DFT results

r2SCAN+U gives AlO48W12Y11 (space group #8) a volume of 12.9 Å³ per atom.
r2SCAN gives CsN21O6Ti24 (space group #8) a net magnetic moment of 0.00 μB per atom.
r2SCAN gives MoNi2V5 (space group #115) a net magnetic moment of 0.20 μB per atom.
a hybrid's calculation of manganese's light (HSE06 ΔSCF on r2SCAN+U's structure, scaled to measurement) gives AsCa2Ge2LaMg2O12 (space group #73) an energy of Mn²⁺'s emission of 1.45 eV.
r2SCAN gives the (130) AsN50Ta29 surface (space group #8) a surface energy of 1.55 J/m².
r2SCAN+rVV10 predicts that the (111) As6Ge2Pt9 surface (space group #225) has a work function of 4.66 eV.
LDA predicts that Ge2Ir3Lu (space group #74) has a formation energy of -0.57 eV per atom.
r2SCAN gives AlCuNb2Zn2 (space group #12) a volume of 14.6 Å³ per atom.
HSE06 predicts that AuTe2Tl (space group #127) has a net magnetic moment of 0.00 μB per atom.
r2SCAN gives Ge2NbZr2 (space group #71) a volume of 18.8 Å³ per atom.
PBEsol predicts that hafnium digermanide (space group #180) has a shear modulus of 93 GPa and a Young's modulus of 226 GPa.
r2SCAN predicts that the (112) AlGa2Zr surface (space group #139) has a surface energy of 1.32 J/m².
HSE06 predicts that Li4ZnTeO6 (space group C2/m) has a calculated least direct gap of 4.59 eV, a density of 4.80 g/cm³ and an energy above competing phases of 10 meV/atom.
r2SCAN predicts that B5Nd2Os3 (space group #5) has a formation energy of -0.55 eV per atom.
r2SCANh predicts that Ag15CuN32NbP15 (space group #82) has a density of 6.26 g/cm³.
r2SCAN predicts that HN16Sc8Ta8 (space group #187) (without spin polarization) has a calculated band gap of 0.00 eV.